First-principles data

trigonal W₂Mo (P3̄m1) / MACE-MPA-0 (machine-learned potential) (remark: without LO-TO splitting) / maximum zone-center phonon frequency (no LO-TO splitting): 225 1/cm
hexagonal Ni₃AgIn₂ (P6̄m2) / MACE-MPA-0 (machine-learned potential) (remark: without LO-TO splitting) / maximum zone-center phonon frequency (no LO-TO splitting): 227 1/cm
α-quartz SiO2 (P3121), +1% biaxial strain in the (0001) plane / DFT (PBEsol) (remark: without LO-TO splitting) / maximum zone-center phonon frequency (no LO-TO splitting): 1143 1/cm; vs experimental value: unstrained SiO2 (P3221): highest zone-centre phonon = 1157 cm⁻¹ (1.5 K, infrared reflectivity fit)
cubic rubidium hydride (Fm3̄m), on the lattice of KH / PET-OMAD-S (machine-learned potential) (remark: without LO-TO splitting) / maximum zone-center phonon frequency (no LO-TO splitting): 535 1/cm
D022-TiGa₃ / DFT (PBEsol) (remark: without LO-TO splitting) / maximum zone-center phonon frequency (no LO-TO splitting): 276 1/cm
tetragonal MgZn₂SSe₂ (I4̄m2) / DFT (PBE) (remark: without LO-TO splitting) / maximum zone-center phonon frequency (no LO-TO splitting): 329 1/cm
ThCr2Si2-type BaPd₂As₂ / DFT (PBEsol) (remark: without LO-TO splitting) / maximum zone-center phonon frequency (no LO-TO splitting): 182 1/cm
Hf2Cd (I4/mmm) / DFT (PBEsol) (remark: without LO-TO splitting) / maximum zone-center phonon frequency (no LO-TO splitting): 143 1/cm
cubic PtBiSe (P2₁3) / PET-OMAD-S (machine-learned potential) (remark: without LO-TO splitting) / maximum zone-center phonon frequency (no LO-TO splitting): 174 1/cm
rhombohedral WMoC (R3m) / SevenNet-l3i5 (machine-learned potential) (remark: without LO-TO splitting) / maximum zone-center phonon frequency (no LO-TO splitting): 509 1/cm
rock-salt NbC (Fm-3m), at 7.5 GPa / PET-OMAD-S (machine-learned potential) (remark: without LO-TO splitting) / maximum zone-center phonon frequency (no LO-TO splitting): 552 1/cm; vs experimental value: NbC (Fm-3m) at ambient pressure: zone-centre TO phonon = 17 THz (zone-centre optical mode, TO and LO not distinguished)
hexagonal InPd (P6̄m2), on the lattice of LiPd / PET-OMat-S (machine-learned potential) (remark: without LO-TO splitting) / maximum zone-center phonon frequency (no LO-TO splitting): 310 1/cm
AlBAs2 (P-4m2) / PET-OMAD-S (machine-learned potential) (remark: without LO-TO splitting) / maximum zone-center phonon frequency (no LO-TO splitting): 592 1/cm
LiZnP (F-43m) / PET-OMat-S (machine-learned potential) (remark: without LO-TO splitting) / maximum zone-center phonon frequency (no LO-TO splitting): 361 1/cm; vs experimental value: highest zone-centre phonon = 363 cm⁻¹ (Raman scattering)
tetragonal ordered Sc₀.₅Al₀.₅N (P4̄m2) / PET-OMAD-S (machine-learned potential) (remark: without LO-TO splitting) / maximum zone-center phonon frequency (no LO-TO splitting): 658 1/cm
TaIrCo2 (P4/mmm) / r2SCAN meta-GGA (remark: without LO-TO splitting) / maximum zone-center phonon frequency (no LO-TO splitting): 246 1/cm